{"formula": "Sc2GeSb2Te7", "sg": "P-3m1", "case": "Bi substituting for Te (next to 3 Sc), 1 in 21", "xc": "rVV10", "remark": "doubtful: the moment doesn't fit the electron count, so bands are partly filled on this k-mesh", "total spin moment per cell [μ_B]": 0.756, "largest on-site spin moment [μ_B]": 0.118}
{"formula": "In3YTe4", "sg": "R-3m", "case": "neutral In self-interstitial, 32-site supercell", "xc": "DFT-LDA", "D(E) averaged from about 0.4 eV below to about 0.4 eV above E_F [states/eV per atom]": 0.337}
{"formula": "Al3Zn", "sg": "P4/mmm", "case": "(110) facet, thickness t = 4.0 Å", "xc": "r²SCAN", "average nearest-neighbor distance [Å]": 2.738, "slab thickness between the outermost nuclei [Å]": 2.102, "minimum interatomic distance [Å]": 2.690}
{"formula": "CrTi2HfC4", "sg": "C2/m", "case": "(010) facet, thickness t = 6.1 Å", "xc": "r²SCAN", "D(E) averaged from about 0.2 eV below to about 0.2 eV above E_F [states/eV per atom]": 0.323, "spin polarization near the Fermi level [%]": -2.43, "largest on-site spin moment [μ_B]": 1.780}
{"formula": "D03 GaFe3", "case": "Ga-site Ni, Ni doping level: 25%", "xc": "vdW-DF2", "D(E) averaged from about 0.4 eV below to about 0.4 eV above E_F [states/eV per atom]": 1.086, "spin polarization near the Fermi level [%]": -46.86, "total spin moment per cell [μ_B]": 27.56, "largest on-site spin moment [μ_B]": 2.401}
{"formula": "InPdPtLa", "sg": "P-6m2", "case": "(11-20) facet, thickness t = 11.5 Å", "xc": "r²SCAN+SOC", "remark": "doubtful: it includes the strain energy of another functional's geometry", "surface energy per unit area [J/m²]": 1.12}
{"formula": "TiHfTe4", "sg": "Imma", "xc": "HISS", "D(E) averaged from about 0.4 eV below to about 0.4 eV above E_F [states/eV per atom]": 0.100}
{"formula": "CuRb2Cs3Sb2", "sg": "R-3m", "xc": "HSE", "calculated width of the largest electronic gap close to E_F [eV]": 1.637, "calculated energy gap between occupied and unoccupied states [eV]": 1.637}
{"formula": "SnV2Ti", "sg": "P4_2/mmc", "case": "neutral Sn-on-Ti antisite defect, 32-site supercell", "xc": "HSE", "D(E) averaged from about 0.4 eV below to about 0.4 eV above E_F [states/eV per atom]": 0.767}
{"formula": "Ir2Hf2Ca", "sg": "I4/mmm", "xc": "EV93", "calculated E_g [eV]": 0.00}
{"formula": "Y6In2C", "sg": "Fm-3m", "xc": "r²SCAN", "volume [Å³ per atom]": 26.2}
{"formula": "Ba3Al2Ge2", "sg": "Immm", "xc": "SevenNet-0 (machine-learned potential)", "lowest zone-center optical phonon frequency (negative if imaginary) [cm⁻¹]": 42.74}
{"formula": "Al2Au2U", "sg": "Cmme", "case": "(110) facet, thickness t = 8.5 Å", "xc": "SevenNet-0 (machine-learned potential)", "remark": "not the ground state; doubtful", "surface energy per unit area [J/m²]": 0.94}
{"formula": "TlV3Nb2", "sg": "Amm2", "xc": "PET-OMat-S (machine-learned potential)", "volume [Å³ per atom]": 16.7}
{"formula": "AgAu3", "sg": "P6_3/mmc", "case": "(0001) facet, thickness t = 4.8 Å", "xc": "r²SCAN", "average nearest-neighbor distance [Å]": 2.881, "slab thickness between the outermost nuclei [Å]": 2.497, "minimum interatomic distance [Å]": 2.879}
{"formula": "Sn4GeTe5", "sg": "C2/m", "case": "neutral Sn vacancy (site 2 of 2), 30-atom cell, μ_i = μ_i(pure element)", "xc": "SevenNet-l3i5 (machine-learned potential)", "formation enthalpy [eV]": 0.40}
{"formula": "Cu2Pd6Ge", "sg": "C2/m", "case": "(001) facet, thickness t = 15.4 Å", "xc": "optB86b-vdW", "calculated E_g [eV]": 0.00}
{"formula": "RuSbAs", "sg": "P2_1/c", "case": "(010) facet, thickness t = 6.4 Å", "xc": "GGA-PBEsol", "E_vac − E_CBM [eV]": 4.68}
{"formula": "NbZr3Hf3N8", "sg": "R-3m", "case": "Zr-site vanadium, 1-in-6 replacement", "xc": "HISS", "total spin moment per cell [μ_B]": 1.144, "largest on-site spin moment [μ_B]": 2.151}
{"formula": "CsS3", "sg": "P-1", "case": "(010) facet, thickness t = 9.1 Å", "xc": "GGA-PBEsol", "E_vac − E_CBM [eV]": 2.75}
{"formula": "monoclinic indium vanadate", "sg": "C2/m", "case": "In-site Cu (site 1 of 2), 1-in-4 replacement", "xc": "r²SCAN", "total spin moment per cell [μ_B]": 2, "largest on-site spin moment [μ_B]": 1.003}
{"formula": "Pd3Zr", "sg": "I4/mmm", "xc": "GGA-PBEsol", "E_f [eV/atom]": -0.80, "expt.": "Pd3Zr (P63/mmc): formation enthalpy = -337.6 kJ/mol (powder, direct synthesis calorimetry)"}
{"formula": "NiIrY2", "sg": "P2_1/m", "case": "(010) facet, thickness t = 8.1 Å", "xc": "r²SCAN", "D(E) averaged from about 0.2 eV below to about 0.2 eV above E_F [states/eV per atom]": 0.619}
{"formula": "TiSc2O5", "sg": "Cmcm", "case": "(001) facet, thickness t = 10.0 Å", "xc": "MACE-MPA-0 (machine-learned potential)", "surface energy per unit area [J/m²]": 0.96}